rev-vdW-DF2 predicts that cubic Nb3Sn has a compression modulus of 171 GPa. Experiment gives it a bulk modulus of 165 GPa (A15, 35 K, adiabatic).

RPA gives diaspore (AlO(OH)) in Pnma (using the r²SCAN-relaxed structure) a compression modulus of 145 GPa. Experiment gives it a bulk modulus of 145.3 GPa (ultrasonics by Haussühl).

HSE06+D3 predicts that Ba4Ru3O10 in Cmce has a compression modulus of 118 GPa. In experiments on it, the bulk modulus is 113.3 GPa (X-ray diffraction to 5.4 GPa).

revPBE, Reuss's bound, as under hydrostatic pressure gives rutile SnO2 in P42/mnm a compression modulus of 156 GPa. As measured, it has a bulk modulus of 218 GPa (rutile, K' fixed at 7).

revPBE predicts that YB6 in Pm-3m has a compression modulus of 168 GPa. When it is measured, the bulk modulus is 165.9 GPa (cubic CaB6-type, 300 K, synchrotron X-ray diffraction in diamond anvil cell).

PET-OMAD, Reuss's bound at 300 K, on a structure that the potential relaxed and DFT didn't gives zinc-blende GaSb in F-43m a compression modulus of 47 GPa. In the lab, it shows a bulk modulus of 57 GPa.

rev-vdW-DF2, Reuss's bound, as under hydrostatic pressure gives dolomite (CaMg(CO3)2) a compression modulus of 90 GPa. In experiments on it, the bulk modulus is 94 GPa (dolomite).

BEEF-vdW predicts that RbTiO(PO4) in Pna2_1 has a compression modulus of 75 GPa.

r2SCAN+D3 predicts that spinel Co3O4 (remark: D3 may have made this false) has a compression modulus of 234 GPa. In the lab, it shows a bulk modulus of 190 GPa.

vdW-DF-cx gives cubic perovskite KMnF3 a compression modulus of 65 GPa. As measured, it has a bulk modulus of 64 GPa (cubic perovskite, 298 K, Murnaghan equation of state fit, X-ray diffraction under pressure).

optB86b-vdW gives NaCl-type BaS a compression modulus of 46 GPa. Experimentally, BaS (Fm-3m) has a bulk modulus of 55.1 GPa (high-pressure X-ray diffraction).

B3LYP, Reuss's bound, as under hydrostatic pressure predicts that TmPO4 in I41/amd has a compression modulus of 144 GPa. In experiments on it, the bulk modulus is 144 GPa (zircon, 300 K, high-pressure XRD).

rev-vdW-DF2, under hydrostatic pressure gives wolframite-type MgWO4 in P2/c a compression modulus of 140 GPa. In the lab, MgWO4 (P2/c) shows a bulk modulus of 144 GPa (single crystal, high-pressure single-crystal diffraction of Macavei and Schulz).

revPBE+D3 predicts that Mo2BC in Cmcm has a compression modulus of 344 GPa.

r2SCAN, Reuss's bound at 300 K predicts that Ca5(PO4)3F in P63/m has a compression modulus of 88 GPa. When it is measured, the bulk modulus is 94 GPa (fluorapatite, mineral, ultrasonic).

PBEsol predicts that Fe4O5 in Cmcm has a compression modulus of 190 GPa. In the lab, it shows a bulk modulus of 201 GPa (high-pressure Fe4O5, powder, 300 K, synchrotron XRD in diamond-anvil cell).

rev-vdW-DF2 gives Au in Fm-3m a compression modulus of 153 GPa. When Au (Fm-3m) is measured, the bulk modulus is 167 GPa (fcc, 298 K).

BEEF-vdW gives corundum-type Ti2O3 a compression modulus of 206 GPa. As measured, Ti2O3 (R-3c) has a bulk modulus of 207.6 GPa (adiabatic).

OFR2 gives chalcopyrite ZnSnP2 in I-42d a compression modulus of 72 GPa. When it is measured, the bulk modulus is 69.4 GPa (chalcopyrite, 298 K).

vdW-DF-cx gives alpha-Cr2O3 a compression modulus of 217 GPa. Experimentally, Cr2O3 (R-3c) has a bulk modulus of 231 GPa (eskolaite, corundum type, 300 K).

rev-vdW-DF2, under hydrostatic pressure gives orthorhombic LaGaO3 in Pnma a compression modulus of 163 GPa. Experiment gives it a bulk modulus of 172 GPa (isothermal equation of state from diffraction to 2.2 GPa).

LAK gives cubic NaClO3 a compression modulus of 39 GPa. In experiments on NaClO3 (P213), the bulk modulus is 24.6 GPa (isothermal).

vdW-DF-cx predicts that half-Heusler ZrCoSb has a compression modulus of 149 GPa. In the lab, it shows a bulk modulus of 135 GPa.

r2SCAN+D4 gives YAl2 in Fd-3m a compression modulus of 87 GPa. When it is measured, the bulk modulus is 80 GPa.

PBE, Reuss's bound, as under hydrostatic pressure gives brucite (Mg(OH)2) a compression modulus of 28 GPa. When it is measured, the bulk modulus is 42 GPa (brucite).

revPBE+D3 gives palmierite-type Sr3(PO4)2 a compression modulus of 88 GPa. As measured, Sr3(PO4)2 (R-3m) has a bulk modulus of 89.5 GPa (powder, room-temperature synchrotron XRD in multianvil press to 20 GPa).

vdW-DF3-opt2 predicts that GdB6 in Pm-3m has a compression modulus of 173 GPa. In experiments on it, the bulk modulus is 190 GPa (single crystal, 298 K, X-ray compression).

vdW-DF3-opt2 gives gillespite I (BaFeSi4O10) a compression modulus of 86 GPa. When it is measured, the bulk modulus is 62 GPa (gillespite I (tetragonal), single crystal, isothermal, static compression).

HSEsol gives akimotoite (MgSiO3) in R-3 a compression modulus of 220 GPa. When MgSiO3 (R-3) is measured, the bulk modulus is 212 GPa (ilmenite structure, 298 K, adiabatic).

optB86b-vdW predicts that BaZnF4 in Cmc2_1 has a compression modulus of 59 GPa.

r²SCAN predicts that B1 PbTe has a compression modulus of 42 GPa. As measured, it has a bulk modulus of 39.76 GPa (NaCl-type, 298 K, adiabatic).

vdW-DF2 gives Ti3GeC2 MAX phase a compression modulus of 149 GPa. In the lab, Ti3GeC2 (P63/mmc) shows a bulk modulus of 169 GPa (sound velocities).